Calculated properties

rSCAN predicts that MgSnO$_{2}$ in P4mm, No. 99 (pressure: 2 GPa) has a calculated smallest direct gap of 2.168 eV.

GGA-PBEsol gives AlPb$_{2}$TaO$_{6}$ in Pmm2, No. 25 a calculated smallest direct gap of 1.518 eV.

DFT-LDA predicts that SnPSe$_{3}$ in P2$_{1}$/c, No. 14 (under uniaxial strain of -3% in the [100] direction) has a calculated smallest direct gap of 1.210 eV. In experiments on unstrained SnPSe3 (P21/c), the band gap is 1.73 eV (single crystal).

HSE06 hybrid DFT gives MgCdHgSe$_{3}$ in P3m1, No. 156 a calculated smallest direct gap of 1.151 eV.

GW (G0W0@PBE) predicts that TiSi2C3 in I-4m2 (+1% biaxial strain in the (001) plane) has a calculated smallest direct gap of 1.340 eV.

PBE+D3 gives MgZnSn$_{2}$O$_{6}$ in R3, No. 146 (-1% isotropic strain within the (0001) plane) a calculated smallest direct gap of 1.866 eV.

GW (G0W0@PBE) gives Mg$_{2}$SiO$_{4}$ in I4/mmm, No. 139 a calculated smallest direct gap of 6.495 eV. Measurements on Mg2SiO4 (forsterite, Pnma) find a band gap of 7.8 eV.

LAK gives HfSnS$_{4}$ in Cmmm, No. 65 (pressure: 1 GPa) (remark: doubtful: the gap is so narrow that the bands may be crossed or inverted) a calculated smallest direct gap of 0.055 eV.

GGA-PBEsol predicts that cubic CsGeI$_{3}$ in Pm-3m, No. 221 has a calculated smallest direct gap of 0.284 eV. Experiment gives CsGeI3 (R3m) a band gap of 1.63 eV.

rVV10 predicts that PdPtTe4O10 in P-1 has a calculated smallest direct gap of 0.514 eV.

HSE06@PBE gives HfPtS$_{4}$ in P2/m, No. 10 a calculated smallest direct gap of 1.779 eV.

GGA-PBE predicts that Pb8S6SeTe in R-3m (-1% uniaxial strain along [0001]) has a calculated smallest direct gap of 0.499 eV.

mBJ predicts that Ti$_{4}$Pt$_{3}$NiGe$_{4}$ in R3m, No. 160 (-1.5% isotropic strain within the (0001) plane) has a calculated smallest direct gap of 1.264 eV.

HSE06 hybrid DFT predicts that WMoS$_{2}$Se$_{2}$ in P3m1, No. 156 (-1.5% isotropic strain within the (0001) plane) has a calculated smallest direct gap of 2.229 eV. Experimentally, WMoS2Se2 (alloy, P63/mmc) has an optical gap of 1.74 eV (nanostructure, UV-Vis absorbance).

PBE+D3(BJ) predicts that 2H-WSe$_{2}$ (+0.8% isotropic strain within the (0001) plane) has a calculated smallest direct gap of 1.462 eV. Experimentally, unstrained WSe2 (P63/mmc) has a smallest direct gap of 1.69 eV (0 K, reflectance of the A exciton).

GGA-PBEsol predicts that In$_{5}$AlN$_{6}$ in P31m, No. 157 has a calculated smallest direct gap of 0.254 eV.

HSE06@PBE gives ordered W$_{0.5}$Mo$_{0.5}$O$_{3}$ in P2$_{1}$/m, No. 11 a calculated smallest direct gap of 3.531 eV.

GGA-PBE predicts that ordered Ge$_{1.5}$Si$_{1.5}$N$_{4}$ in R-3m, No. 166 (+0.5% isotropic strain within the (0001) plane) has a calculated smallest direct gap of 2.644 eV.

r²SCAN+D4 predicts that In$_{2}$O$_{3}$ in C2/m, No. 12 (-1% isotropic strain within the (100) plane) has a calculated smallest direct gap of 1.594 eV. Experiment gives unstrained In2O3 (Ia-3) a band gap of 2.7 eV.

r²SCAN0 gives PbSi$_{4}$C$_{5}$ in I-4m2, No. 119 a calculated smallest direct gap of 2.592 eV.

HSE06@PBE gives GaAlBN$_{3}$ in P3m1, No. 156 a calculated smallest direct gap of 4.796 eV.

rSCAN gives Li$_{2}$Al$_{2}$SiGe$_{3}$O$_{12}$ in P1, No. 1 a calculated smallest direct gap of 4.396 eV.

PBE0@PBE gives α-Si$_{3}$N$_{4}$ a calculated smallest direct gap of 6.937 eV. In experiments on it, the optical gap is 5.6 eV (powder, diffuse reflectance edge).

HSE06@PBE predicts that Cs$_{2}$CdSeSO$_{6}$ in R3m, No. 160 (pressure: 1.5 GPa) has a calculated smallest direct gap of 5.048 eV.